First-principles data

tetragonal Ru1 Y3 Zn2 (space group P4/mmm) / SevenNet-0 (machine-learned potential) / lowest ω_opt(Γ) (< 0 if imaginary) 60.73 1/cm
cubic Cd1 Cu3 (space group Pm-3m) / r2SCAN+rVV10+SOC (remark: doubtful) / average Fermi velocity 11.47 10⁵ m/s
tetragonal Ag1 Al1 Se2 (space group P-4m2) / r2SCAN / volume 24.5 Å³ per atom; vs experiment: Ag1 Al1 Se2 (I-42d): volume = 23.83 Å³/atom (diffraction)
tetragonal Ca1 Sr1 Zn1 (space group P4/nmm) / r2SCAN / DOS within ~0.2 eV of E_F 1.051 states/eV per atom
monoclinic ZrO2, -1.2% uniaxial strain along [010] / PBEsol / lowest ω_opt(Γ) (< 0 if imaginary) 86.35 1/cm / mean κ_lat (T = 300 K) 10.48 W/mK / mean phonon thermal conductivity κ_ph at 300 K, excluding phonon-isotope scattering 10.59 W/mK; vs experiment: ZrO2 (monoclinic, P21/c): thermal conductivity = 7.1 W/(m K) (ceramic, 298 K, undoped)
monoclinic Ag2 Co3 Ni1 (space group C2/m) / PBEsol / mass density 9.927 g cm⁻³ / mean nearest-neighbour distance 2.502 Å / cell parameter a 8.571 Å / lattice constant b 2.621 Å / lattice constant c 7.350 Å / β (conventional cell) 113.9 degrees
hexagonal Co5 W1 (space group P-62m), on the lattice of CuCo5 / mBEEF / magnetic moment 0.90 μB per atom
trigonal Al2 As2 Ga1 P1 (space group P3m1), +1.2% biaxial strain in the (0001) plane / HSE06 / computed lowest direct band-gap energy E_dir 2.157 eV / strain energy 3.475 meV per atom / average in-plane stress (σ_xx + σ_yy)/2 (tensile > 0) 2.106 GPa
cubic Co2 Nb1 Zn1 (space group Fm-3m) / PBEsol (remark: without LO-TO splitting) / highest Γ-point phonon frequency 236 1/cm
orthorhombic Ge1 Pb4 Sn3 (space group Cmm2), +3.6% uniaxial strain along [001] / PET-MAD-S 1.6 (machine-learned potential) / lowest ω_opt(Γ) (< 0 if imaginary) 20.63 1/cm
SrSnF6 (space group R-3) / r2SCAN / formation energy -3.32 eV per atom
Ag2ZnSnS4 (space group I-4) / r2SCAN / mass density 4.770 g cm⁻³ / mean nearest-neighbour distance 2.402 Å / cell parameter a 5.818 Å / lattice constant c 10.86 Å / average distance from the Sn site to its 4 nearest neighbors 2.420 Å; vs experiment: density = 4.822 g/cm³ (pirquitasite, calculated from X-ray cell, X-ray diffraction), a = 5.813, c = 10.779 Å (295 K, joint neutron and X-ray powder Rietveld refinement)
L10 TaIr / optB88-vdW / second-order elastic constant C13 203.8 GPa / second-order elastic constant C33 469.8 GPa / second-order elastic constant C44 133.3 GPa / polycrystalline Poisson's ratio ν (Hill average) 0.327 / polycrystalline longitudinal sound velocity 4.694 km s⁻¹ / transverse sound velocity v_t of the polycrystalline aggregate 2.378 km s⁻¹
trigonal Ag1 Cs1 F6 Hf1 (space group P312) / LDA / volume 19.4 Å³ per atom
orthorhombic Ge1 Ni2 (space group Pmmn) / HSE06 / computed energy band gap 0.00 eV
Al1 N1, -1% uniaxial strain along [0001] / LDA / volume 10.2 Å³ per atom; vs experiment: unstrained Al1 N1 (P63mc): volume = 10.43 Å³/atom (diffraction)
antifluorite Li2O, +1.5% uniaxial strain along [111] / r2SCAN (remark: doubtful) / hole effective mass (harmonic mean over directions) 1.433 m₀
cubic Ag1 Cd2 Sc1 (space group Fm-3m) / PBEsol / DOS within ~0.2 eV of E_F 0.434 states/eV per atom / average Fermi velocity 5.734 10⁵ m/s
AlSiS (space group R-3m), +1.5% biaxial strain in the (0001) plane / r2SCAN+D3(BJ) / volume 21.7 Å³ per atom
tetragonal Ag1 B1 Ge1 O4 (space group I-4) / MACE-MPA-0 (machine-learned potential) / lowest ω_opt(Γ) (< 0 if imaginary) 76.38 1/cm
wurtzite MgTe (space group P63mc), -2% uniaxial strain along [11-20] / PET-MAD-S 1.6 (machine-learned potential) (remark: without LO-TO splitting) / highest Γ-point phonon frequency 281 1/cm
tetragonal Be1 Cd1 O2 (space group I-42d), at 6 GPa / r2SCAN / cell parameter a 4.656 Å / lattice constant c 7.408 Å / mass density 6.345 g cm⁻³ / mean nearest-neighbour distance 1.783 Å / shortest Be–neighbor distance in the first coordination shell 1.640 Å / maximum distance from Be to its first-shell neighbors 1.640 Å
CrPb4 (space group Im-3m) / r2SCAN (remark: not the ground state) / lowest ω_opt(Γ) (< 0 if imaginary) -28.28 1/cm
tetragonal S4 Sc3 (space group I4/mmm) / r2SCAN / DOS within ~0.2 eV of E_F 0.274 states/eV per atom